DFT results

Q: What does r2SCAN+DMFT at 600 K with a fixed double counting give for Hf3Fe8Ga (space group P3m1) (double counting: fixed, bands: r2scan, kelvin: 600, wavelength: 5000)?
A: The E_g from paramagnetic DMFT optics is 0.0 eV, the R(5000 nm) from DMFT is 83 %, the optical absorption coefficient α at λ = 5000 nm (DMFT) is 27.0 per μm, the DMFT optical spectral weight below 0.5 eV relative to band theory is 93 %, the DMFT solar absorptance of a flat surface is 36.3 % and the visible light transmittance of a 10 nm metal film (DMFT) is 18 %.

Q: What does r2SCAN+DMFT at 600 K with no U on the anions and a fixed double counting give for CuNi3O6 (space group Cmmm) (double counting: fixed, bands: r2scan, kelvin: 600, wavelength: 5000)?
A: The E_g from paramagnetic DMFT optics is 0.0 eV, the R(5000 nm) from DMFT is 68 %, the optical absorption coefficient α at λ = 5000 nm (DMFT) is 12.9 per μm, the DMFT optical spectral weight below 0.5 eV relative to band theory is 85 %, the DMFT solar absorptance of a flat metal surface is 48.2 % and the visible light transmittance of a 10 nm metal film (DMFT) is 33 %.

Q: What does r2SCAN+DMFT at 600 K with a fixed double counting give for trigonal intermetallic Mn2Co3Al (space group P-3m1) (double counting: fixed, bands: r2scan, kelvin: 600, wavelength: 5000)?
A: The E_g from paramagnetic DMFT optics is 0.0 eV, the R(5000 nm) from DMFT is 79 %, the optical absorption coefficient α at λ = 5000 nm (DMFT) is 21.7 per μm, the DMFT optical spectral weight below 0.5 eV relative to band theory is 41 %, the DMFT solar absorptance of a flat surface is 35.9 % and the visible light transmittance of a 10 nm metal film (DMFT) is 18 %.

Q: What does r2SCAN+DMFT at 600 K with a fixed double counting give for trigonal iron gallium silicide (Fe3GaSi2) (space group P-3m1) (double counting: fixed, bands: r2scan, kelvin: 600, wavelength: 5000)?
A: The E_g from paramagnetic DMFT optics is 0.0 eV, the R(5000 nm) from DMFT is 95 %, the optical absorption coefficient α at λ = 5000 nm (DMFT) is 40.6 per μm, the DMFT optical spectral weight below 0.5 eV relative to band theory is 82 %, the DMFT solar absorptance of a flat surface is 49.3 % and the visible light transmittance of a 10 nm metal film (DMFT) is 26 %.

Q: What does r2SCAN+DMFT at 600 K with U = 5.7 eV, J = 1.1 eV and a fixed double counting give for C14 NbMn2 (u: 5.7, j: 1.1, double counting: fixed, bands: r2scan, kelvin: 600, wavelength: 5000)?
A: The E_g from paramagnetic DMFT optics is 0.0 eV, the R(5000 nm) from DMFT is 83 %, the optical absorption coefficient α at λ = 5000 nm (DMFT) is 26.5 per μm, the DMFT optical spectral weight below 0.5 eV relative to band theory is 76 %, the DMFT solar absorptance of a flat metal surface is 35.8 % and the visible light transmittance of a 10 nm metal film (DMFT) is 17 %.

Task: estimate the r2SCAN+DMFT at 600 K with a fixed double counting result for monoclinic scandium cobalt silicide (Sc2Co3Si5) (space group C2/c) (double counting: fixed, kelvin: 600, wavelength: 555).
Answer: E_g from paramagnetic DMFT optics 0.0 eV, R(555 nm) from DMFT 47 %, optical absorption coefficient α at λ = 555 nm (DMFT) 57.3 per μm, DMFT optical spectral weight below 0.5 eV relative to band theory 99 %, DMFT solar absorptance of a flat metal surface 49 % and visible light transmittance of a 10 nm metal film (DMFT) 25 %

Experimentally, NiWO4 (monoclinic wolframite, P2/c) has a band gap of 3.0 eV (powder, 300 K, optical absorption).
Task: estimate the PBEsol+DMFT at 600 K with no U on the anions result for wolframite-type nickel tungsten oxide (double counting: following, bands: pbesol, kelvin: 600, wavelength: 633).
Answer: E_g from paramagnetic DMFT optics 2.7 eV, R(633 nm) from DMFT 20 %, optical absorption coefficient α at λ = 633 nm (DMFT) 0.0 per μm, optical absorption edge of the insulator at α = 5 μm⁻¹ from dynamical mean-field theory 2.9 eV and α_sol (200 nm insulator film, DMFT) 8 %

Q: What does r2SCAN+DMFT at 600 K with no U on the anions give for ScTi4N5 (space group C2/m) (double counting: following, bands: r2scan, kelvin: 600, wavelength: 5000)?
A: The E_g from paramagnetic DMFT optics is 0.0 eV, the R(5000 nm) from DMFT is 94 %, the optical absorption coefficient α at λ = 5000 nm (DMFT) is 54.4 per μm, the DMFT optical spectral weight below 0.5 eV relative to band theory is 96 %, the DMFT solar absorptance of a flat surface is 33.5 % and the visible light transmittance of a 10 nm metal film (DMFT) is 73 %.